Simulation summary

formula  space group  case  method  remark  result  lab value
Hf3TiS8  -  sheet, +1% biaxial strain in its plane  HSE06+D3(BJ)  -  electron affinity 5.29 eV  -
Ge3Si  P-4m2  -  PET-OMat-S (machine-learned potential)  -  lowest optical phonon at the zone centre (negative if imaginary) 88.36 cm⁻¹  -
SiO2  I4/mmm  -  PBEsol  -  volume 17.6 Å³ per atom  SiO2 (P3221): volume 12.56 Å³/atom (298 K, diffraction)
dhcp aluminum  P63/mmc  +1% biaxial strain in the (0001) plane  PET-OMat-S (machine-learned potential)  -  volume 16.6 Å³ per atom  unstrained Al (Fm-3m): volume 16.41 Å³/atom (diffraction)
Nb2Cr2CN  P4mm  -2.25% biaxial strain in the (001) plane  r2SCAN  -  calculated band gap 0.00 eV  -
InGaS3  Cm  +1.5% biaxial strain in the (010) plane, other dimensions held  HSE06@PBE  -  calculated smallest direct gap 1.929 eV  unstrained InGaS3 (P61): band gap 2.73 eV (imaging spectroscopic ellipsometry)
yttrium oxide  R-3c  -  HSE06@PBE  -  calculated band gap 6.10 eV  Y2O3 (Ia-3): optical gap 5.61 eV (polycrystal, Tauc analysis of the UV absorption edge)
scandium tantalate  I41/a  -  revTPSS  -  hole mass (harmonic mean over directions) 1.681 m_e  -
WMo3Se8  Pmm2  -1.2% biaxial strain in the (010) plane  GFN1-xTB (tight binding)  doubtful: it relaxed to a cell whose proportions differ from the given one's by over 8%  volume 19.3 Å³ per atom  -
Pb2CGe  P3m1  at 2 GPa  rev-vdW-DF2  -  density of states within about 0.4 eV of the Fermi level 0.379 states/eV per atom  -
SnSi11  Cm  -  WC  doubtful: it includes the strain energy of another functional's geometry  formation energy 0.05 eV per atom  -
W3MoGeSi7  Cm  +2.4% biaxial strain in the (001) plane  r2SCAN  -  volume 14.2 Å³ per atom  -
CoNiCuIn  F-43m  -  PBE  -  mean Fermi velocity 2.397 10⁵ m/s  -
Mn3Al  Pm-3n  -  PBEsol  -  volume 11.2 Å³ per atom  -
spinel nickel cobalt sulfide  -  -  optB86b-vdW  -  density of states within about 0.4 eV of the Fermi level 0.522 states/eV per atom  -
aluminum antimonide  Pmmn  -  WC  -  calculated band gap 0.00 eV  AlSb (phase not stated): band gap 1.6 eV (indirect, conduction minimum near X)
TaNbP2  Pmm2  -3% biaxial strain in the (001) plane, other dimensions held  LDA  doubtful  density of states within about 0.2 eV of the Fermi level 0.111 states/eV per atom  -
Dy3Mn6NiC2  R-3m  -  PBE  -  formation energy -0.10 eV per atom  -
zinc blende indium antimonide  -  +1% biaxial strain in the (111) plane  HSE06  doubtful: the gap is so narrow that the bands may be crossed or inverted  calculated smallest direct gap 0.057 eV  unstrained InSb (zincblende, F-43m): band gap 0.17 eV (300 K)
RuPdGeSi  P21  -  PET-OMat-S (machine-learned potential)  -  volume 14.2 Å³ per atom  -
ScN  Fm-3m  -  LDA  -  density of states at the Fermi level 0.034 states/eV per atom  -
TiSi4C5  R3m  at 6 GPa  SevenNet-l3i5+D3(BJ) (machine-learned potential)  -  volume 10.4 Å³ per atom  -
Zn8S7Se  P3m1  +3% uniaxial strain along [0001]  LDA  -  mean transverse strain -0.705 %  -
MoReTe4  P-6m2  -  LDA  doubtful  largest spin moment on one atom 0.000 μB  -
anatase-type zirconia  -  -2.25% uniaxial strain along [001]  PBE0@PBE  -  calculated smallest direct gap 6.761 eV  unstrained ZrO2 (monoclinic, P21/c): smallest direct gap 5.3 eV (electron energy loss spectroscopy)
HfZr2CN2  P3m1  -1.2% uniaxial strain along [0001]  PET-OMAD-S (machine-learned potential)  -  energy relative to the unstrained cell 1.691 meV/atom; uniaxial stress, positive in tension -3.682 GPa  -
SiGe5N8  Pm  -  optB86b-vdW  doubtful  hole mass (harmonic mean over directions) 7.001 m_e  -
Al3PSb2  Imm2  on the lattice of Ga3PSb2  LDA  -  shear modulus (Hill average) 37.11 GPa; Young's modulus (Hill average) 94.62 GPa; Poisson's ratio (Hill average) 0.275; longitudinal speed of sound in a polycrystal 5.491 km/s; transverse speed of sound in a polycrystal 3.059 km/s  -
Rb5Cd2As3  I4/mmm  -  PBEsol  -  volume 32.2 Å³ per atom  -
Lu2Pb2O7  C2/m  -  r2SCAN+rVV10  -  electron effective mass 0.34 electron masses  -
ZrTiH4  C2/m  -2% biaxial strain in the (001) plane  PBE  -  longest distance from Zr to its first shell of neighbours 2.111 Å; strain normal to the (001) plane 3.289 %  -
InGa2Al2N5  Cm  -  LDA  -  calculated band gap 1.98 eV  -